First-principles data

vacancy-ordered double perovskite Rb<sub>2</sub>MoCl<sub>6</sub> was studied in GGA-PBE, where its volume per atom equals 30.1 A^3/atom.
monoclinic MoGeSi (space group P2<sub>1</sub>/m, No. 11) ([100] axis strained uniaxially by +3%) was studied in PET-OMat-S (machine-learned potential), where its volume per atom equals 15.4 A^3/atom.
Within WC, rock-salt VC (space group Fm-3m) is found to have a volume per atom of 8.8 A^3/atom. In experiments on VC (Fm-3m), the volume is 9.14 Å³/atom (diffraction).
Within PET-OMat-S+D3(BJ) (machine-learned potential), monoclinic Sn<sub>3</sub>GeSi<sub>2</sub>N<sub>8</sub> (space group Pm, No. 6) ((010) in-plane biaxial strain of +0.75%) is found to have a volume per atom of 13.9 A^3/atom.